Simulation summary

We ran GGA-PBEsol on PbZnTe2 (R-3m) and found that its formation energy per atom is -0.2 eV atom⁻¹.

When Ba2ZrTiO6 (Fm-3m) (-1.5% [110] uniaxial strain) is calculated with LDA, the strain-induced change in total energy is 2.680 meV per atom and the σ_uniaxial (tensile > 0) is -4.231 GPa.

When TaVN (P4/nmm) is calculated with GGA-PBEsol, the bulk modulus B is 302 GPa.

When LiBiI4 (C2/m) is calculated with GGA-PBE (remark: doubtful), the hole conductivity effective mass (directional harmonic mean) is 2.444 m_e.

We ran GGA-PBE on PtCuAl (I4mm) and found that its electronic DOS in a window of about ±0.2 eV centered on the Fermi energy is 0.357 states/eV per atom and its Fermi velocity averaged over the Fermi surface is 8.537 10⁵ m/s.

When Mn4ZnO8 (C2/m) (biaxial ε∥ = +2.4%, (001) plane) is calculated with GGA-PBE, the volume is 12 A^3/atom.

We ran PET-OMat-S (machine-learned potential) on CuSiP2 (I-42d) and found that its volume is 18 A^3/atom.

We ran optB88-vdW on CsSbP2O8 (P-3) (+1.6% [0001] uniaxial strain) and found that its volume is 16 A^3/atom. In the lab, unstrained CsSbP2O8 (P-3) shows a volume of 15.50 Å³/atom (293 K, diffraction).

We ran HSE03 on YScAl2N4 (Pmm2) and found that its calculated Eg (direct) is 1.827 eV.

We ran LDA on simple cubic As and found that its volume is 19 A^3/atom. In experiments on As (R-3m), the volume is 21.33 Å³/atom (78 K, diffraction).

When a freestanding sheet of WTe2 (+1% in-plane uniaxial strain perpendicular to the shortest lattice vector) is calculated with GGA-PBEsol, the electronic DOS in a window of about ±0.2 eV centered on the Fermi energy is 0.173 states/eV per atom.

We ran PBEsol+U on ScCu2GaO4 (P-3m1) ((0001) biaxial strain, ε∥ = +3%, ε⊥ = 0) and found that its hole conductivity effective mass (directional harmonic mean) is 3.663 m_e.